DFT results

RuNiSi4 in No. 123; AM05; E_form -0.45 eV per atom
GeSb2SeTe3 in R3m, -1.6% biaxial strain in the (0001) plane; rev-vdW-DF2; cell length a 4.162 Å; unit-cell edge length c 39.84 Å; ρ 6.483 g/cm³; mean nearest-neighbor separation 2.934 Å; shortest Se nearest-neighbour distance 2.844 Å; longest Se bond length in the first coordination shell 2.844 Å
TiVO4 in No. 113, +1.5% equibiaxial strain in (001); GGA-PBEsol; computed Eg 0.00 eV
vacancy-ordered double perovskite Cs2SnCl6, +2.4% axial strain in the [001] direction; GGA-PBEsol; E_strain 0.544 meV/atom; uniaxial normal stress (compression negative) 0.302 GPa
Zr2VWMn4 in No. 166; PET-OMat-S (machine-learned potential) (remark: without LO-TO splitting); ω_max(Γ) 266 cm-1
YRu2P2 in No. 139, +2% strain along [001], no Poisson relaxation; LDA (VWN); electronic DOS in a window of about ±0.2 eV centered on the Fermi energy 0.378 states/eV per atom
GaB3N2P2 in Pmm2; vdW-DF-cx; computed minimum direct band gap 0.636 eV
AgLiCl2 in R-3m, -0.5% uniaxial strain along [0001]; GGA-PBEsol; E_strain 0.068 meV/atom; uniaxial normal stress (compression negative) -0.161 GPa
NbW3S8 in No. 6; rev-vdW-DF2; E_form -0.86 eV per atom
columbite TiO2, -3% axial strain in the [010] direction; LDA; computed Eg 2.42 eV; vs measured: TiO2 (Pbcn): band gap 3.18 eV (powder, nanostructure, valence-loss EELS and UV-VIS diffuse reflectance)
NiO in No. 166, +3% axial strain in the [11-20] direction; LDA; highest spin moment of any atom 1.184 Bohr magnetons; vs measured: unstrained NiO (rhombohedral, R-3m): ordered moment 2 μB (for Ni, neutron diffraction)
B2 YZn in No. 221, pressurized to 6 GPa; PBE+SOC; computed Eg 0.00 eV; vs measured: YZn (Pm-3m) at ambient pressure: band gap 0 eV (a metal, no gap)
Al12P6BiSb4As in No. 8; MACE-MPA-0 (machine-learned potential); bulk modulus K 70 GPa
B2 CdAg; RPBE; electronic DOS in a window of about ±0.2 eV centered on the Fermi energy 0.273 states/eV per atom; average Fermi velocity 14.26 10⁵ m/s; Voigt–Reuss–Hill shear modulus 14.68 GPa; Young's modulus (Voigt–Reuss–Hill average) 40.74 GPa; c11 63.34 GPa; c12 59.04 GPa
NaInGeF6 in No. 216; HSE06@PBE; computed minimum direct band gap 5.131 eV
SnCO4 in No. 12; GGA-PBEsol; ρ 4.074 g/cm³; mean nearest-neighbor separation 1.516 Å; cell length a 9.863 Å; b-axis length 5.305 Å; unit-cell edge length c 6.805 Å; β (conventional cell) 117.0 °